crystal & symmetry & system & theory & remark & result & experimental value \\
\hline
Sr2TiRuO6 & I4/m & +3% uniaxial strain along [001], other dimensions held & PBEsol & - & net magnetization 0.2 Bohr magnetons per atom & - \\
cubic Ag1 Co1 Cu1 Sn1 & F-43m & under 5 GPa & PBEsol & - & average volume per atom 14 Å³ per atom & - \\
rock-salt KBr & Fm-3m & at 2 GPa & PBE+D3 & - & average volume per atom 34 Å³ per atom & KBr (Fm-3m) at ambient pressure: volume 35.94 Å³/atom (diffraction) \\
orthorhombic Ge1 Si2 & Imma & under 6 GPa & GFN1-xTB (tight binding) & - & lowest ω_opt(Γ) (< 0 if imaginary) 75.43 cm-1 & - \\
trigonal Ge1 Hg2 O5 Sn1 & P3m1 & - & r2SCAN+D3(BJ) & - & heat of formation -1.0 eV/atom & - \\
ZrO2 & C2/m & - & PBE & - & theoretical density 4.523 g/cm^3; mean nearest-neighbour (NN) spacing 2.014 Å; a-axis lattice constant 13.32 Å; lattice constant b 4.006 Å; unit-cell edge length c 7.096 Å; angle β between the conventional lattice vectors a and c 107.1 degrees & ZrO2 (monoclinic, P21/c): density 5.65 g/cm³ \\
kochkarite (PbBi4Te7) & - & -0.75% equibiaxial strain in (0001) & PBE+D3(BJ) & - & CBM effective mass 0.11 m_e & PbBi4Te7 (P-3m1): electron mass 0.29 m_e (effective carrier mass, strongly degenerate n-type, plasma edge reflectivity) \\
GeSi7 & Pmm2 & at 2 GPa & PBEsol & - & longest Ge bond length in the first coordination shell 2.379 Å; relative volume change -2.079 % & - \\
Ta2NbMoC4 & R3m & - & MS2 & doubtful: it includes the strain energy of another functional's geometry & heat of formation -0.4 eV/atom & - \\
orthorhombic Ag2 Au1 Ni3 Sn2 & Pmm2 & - & SevenNet-l3i5 (machine-learned potential) & - & lowest ω_opt(Γ) (< 0 if imaginary) 59.41 cm-1 & - \\
tetragonal In1 Na1 O1 & P4/mmm & - & SevenNet-l3i5 (machine-learned potential) & - & VRH shear modulus G 35.40 GPa; E_Hill 80.61 GPa; maximum phonon frequency at Γ (simulation cell) 335.1 cm-1 & - \\
ordered WTe1.5S0.5 & - & 2D sheet, in-plane strain: -1.5%, biaxial & LDA & doubtful & E_vac − E_VBM 5.2 eV & - \\
tetragonal In1 O6 Sb1 Sr2 & P4/mmm & at the lattice parameters of Ba2InSbO6 & PBEsol & - & VRH shear modulus G 38.15 GPa; E_Hill 102.9 GPa; elastic stiffness c11 242.3 GPa; elastic stiffness c12 62.75 GPa; elastic stiffness c13 52.95 GPa; elastic stiffness c33 203.9 GPa & - \\
tetragonal Ge4 S5 Zn1 & I4/mmm & under 4 GPa & PET-OMat-S (machine-learned potential) & - & average volume per atom 18 Å³ per atom & - \\
tetragonal Hf1 O4 Si1 & P-4m2 & under 20 GPa & rSCAN & - & computed lowest direct bandgap 3.206 eV & - \\
AuMn & Pm-3m & - & PBEsol & not the ground state & theoretical density 13.35 g/cm^3; mean nearest-neighbour (NN) spacing 2.730 Å; a-axis lattice constant 3.153 Å; avg. NN distance at the Mn site (8 neighbors) 2.730 Å & a = 3.255 Å (β, CsCl type) \\
orthorhombic Al3 As2 Sb1 & Imm2 & uniaxial strain ∥ [100]: +0.8% & PBEsol & - & lowest ω_opt(Γ) (< 0 if imaginary) 71.66 cm-1 & - \\
IrTe2 & C2/m & -1% biaxial strain in the (001) plane & r²SCAN & - & longest Te bond length in the first coordination shell 2.973 Å; perpendicular strain ε_⊥ along the (001) normal 1.157 % & - \\
Sb & Im-3m & - & PBEsol & - & density of states within about 0.2 eV of the Fermi energy 0.605 states/eV per atom & - \\
BaSrMg4 & P63mc & - & r2SCAN+rVV10 & doubtful & density of states within about 0.4 eV of the Fermi energy 0.741 states/eV per atom & - \\
trigonal Se2 Si1 & P3121 & -1% equibiaxial strain in (0001) & PBEsol & - & lowest ω_opt(Γ) (< 0 if imaginary) 37.16 cm-1 & - \\
Sr2ScBiO6 & C2/c & - & PBEsol & doubtful & hole eff. mass (directional harmonic avg.) 1.538 m_e & - \\
tetragonal Si2 Sn1 & I-4m2 & - & PBEsol & - & VRH shear modulus G 43.21 GPa; E_Hill 107.6 GPa; elastic stiffness c11 134.3 GPa; elastic stiffness c12 28.18 GPa; elastic stiffness c13 49.06 GPa & - \\
rhombohedral Cd1 Cu1 O2 & R3m & uniaxial strain ∥ [0001]: -0.5% & PBE & doubtful & shortest Cu–X distance (X in the first shell) 1.970 Å; average lateral strain 0.211 % & - \\